First-principles data

formula & symmetry & system & theory & remark & highest-frequency Γ mode without LO–TO splitting [1/cm] & observed \\
\hline
titanium dioxide & #60 & fixed SnO2 cell & DFT (PBE) & without LO-TO splitting & 704 & unstrained TiO2 (P42/mnm): highest zone-centre phonon 828 cm⁻¹ (300 K, polarised Raman) \\
L10 TiGa & - & biaxially strained by +2.4% in the (001) plane & DFT (PBE) & without LO-TO splitting & 237 & - \\
RhCo3Pt & #160 & - & MACE-MPA-0 (machine-learned potential) & without LO-TO splitting & 237 & - \\
ordered InSe0.5S0.5 & #164 & - & PET-OMAD-S+D3(BJ) (machine-learned potential) & without LO-TO splitting & 287 & - \\